DFT results

LDA predicts that a (11-20)-oriented surface of PbSnO₃ [R-3] (film 5.5 angstroms in thickness) has a theoretical min. direct gap of 2.690 eV. Experiment gives bulk PbSnO3 (Fd-3m) a band gap of 2.8 eV (powder, UV-vis diffuse reflectance). LDA gives the (110) surface of cubic BAs [F-43m] (22.0 Å film) a theoretical min. direct gap of 1.405 eV. Experimentally, bulk BAs (F-43m) has a smallest direct gap of 4.12 eV (298 K, ellipsometry).